At the r²SCAN level, C54 titanium digermanide shows a lattice parameter a of 5.044 Å, a b of 8.623 Å, a cell length c of 8.736 Å, a density of 6.752 g/cc, a ⟨dNN⟩ of 2.618 Å and a smallest first-neighbour distance of germanium of 2.618 Å. As measured, it has a = 8.611, b = 5.031, c = 8.789 Å (powder XRD, on the paper's own axes) and a density of 6.69 g/cm³ (TiSi2 type, X-ray).

At the PBE level, a 2D form of WNbS4 shows a work function Φ of 5.89 eV.

At the rev-vdW-DF2 level, 1T-tantalum diselenide in #164 (biaxial ε∥ = -2%, (0001) plane) shows a lowest Γ-point phonon frequency excluding acoustic modes (imaginary reported as negative) of 153.3 1/cm.

According to r²SCAN, ordered Hf0.25Ti0.75O2 in #13 (P2/c ordering, 25% unlike pairs) (remark: doubtful: it includes the strain energy of another functional's geometry) has a ΔHf of -3.49 eV atom⁻¹.